Computed values

B₅P₂AsSb₂ (space group P1), P1 ordering, 56% unlike pairs by HSE06 -> ΔE vs. C2 order 6.983 meV/atom
Nb2O5 (space group P-1), at 12 GPa by PET-OMAD-S+D3(BJ) (machine-learned potential) -> V/N 10.3 Å^3/atom [observed: Nb2O5 (C2/c) at ambient pressure: volume = 11.91 Å³/atom (diffraction)]
IrPtNi₂Al₄ (space group I4mm), +1.5% [110] uniaxial strain by HSE06 -> near-Fermi-level density of states (DOS, window half-width ≈ 0.2 eV) 0.288 states/eV per atom
C₃H₁₂AlN (space group R3m), under 1 GPa pressure by rVV10 -> V/N 8.6 Å^3/atom
CsZnInCl₆ (space group P312) by optPBE-vdW -> lowest optical phonon frequency at Γ (imaginary shown as negative) 45.88 1/cm
WMo₅N₃ (space group P3m1), +2% isotropic strain within the (0001) plane by PBEsol -> near-Fermi-level density of states (DOS, window half-width ≈ 0.2 eV) 0.605 states/eV per atom, strain energy 15.38 meV/atom, ⟨σ∥⟩ (tension positive) 9.420 GPa
TiWAl₁₀ (space group P312), +1.5% isotropic strain within the (0001) plane by r²SCAN -> near-Fermi-level density of states (DOS, window half-width ≈ 0.4 eV) 0.389 states/eV per atom, spin polarization around the Fermi energy -20.22 %
ZrNb4 (space group C2/m) by PBEsol (remark: without LO-TO splitting) -> highest-frequency Γ mode without LO–TO splitting 171 1/cm